DFT results

[r2SCAN+rVV10] monoclinic Na₂BiAsSe₄ in P2/m: formation energy = -0.70 eV/atom
[r2SCAN] Cs3Rb4Au5O2 in Immm: formation energy = -0.67 eV/atom
[r2SCAN+rVV10] triclinic C₃₀H₂₂ in P1̄: formation energy = 0.02 eV/atom
[r2SCAN+rVV10] monoclinic C₃H₇Br₂NO₂Pb in P2₁/c: formation energy = -0.64 eV/atom
[r2SCAN+U+rVV10] CsErVBr6 in P312: formation energy = -1.80 eV/atom
[r2SCAN+rVV10] Na4SbI in I41/amd: formation energy = -0.81 eV/atom
[r2SCAN] monoclinic SrPuGeO₅ in C2/c: formation energy = -2.84 eV/atom
[r2SCAN+rVV10] tetragonal LaYSb in I4/mmm: formation energy = -1.04 eV/atom
[r2SCAN+U] rhombohedral Hg₂CrPaO₆ in R3̄: formation energy = -2.10 eV/atom
[r2SCAN] La4CoInTe in Cmcm: formation energy = -0.71 eV/atom
[r2SCAN] avogadrite (KBF4) in Pnma: formation energy = -3.25 eV/atom [observed: formation enthalpy = -1882 kJ/mol (298.15 K, National Bureau of Standards critical evaluation of thermochemical measurements)]
[r2SCAN] Zr2AlSi3 in Amm2: formation energy = -0.65 eV/atom
[r2SCAN] cubic YPdPtSn in F4̄3m: formation energy = -0.93 eV/atom
[r2SCAN] hexagonal Sr₂Ag₇In₁₂ in P6̄: formation energy = -0.20 eV/atom
[r2SCAN] Eu3Ga2P4 in C2/c: formation energy = -1.06 eV/atom
[r2SCAN] orthorhombic Sc₆IrIn₅ in Immm: formation energy = -0.60 eV/atom